Computed values

Crystal, Symmetry, System, experiment, Theory, Result
GdSb, Fm-3m, -, volume = 30.04 Å³/atom (diffraction), r²SCAN+rVV10, cell volume per atom 30.3 Å³ per atom
ThCr2Si2C, P4/mmm, "(113) surface, no spin", -, LDA, surface energy γ 2.29 J/m²